DFT results

PBE+D3 gives 2H-SnS2 (-1% biaxial strain in the (0001) plane) a calculated minimum direct energy gap of 1.604 eV. Measurements on unstrained SnS2 (P-3m1) find a smallest direct gap of 2.88 eV (optical measurement).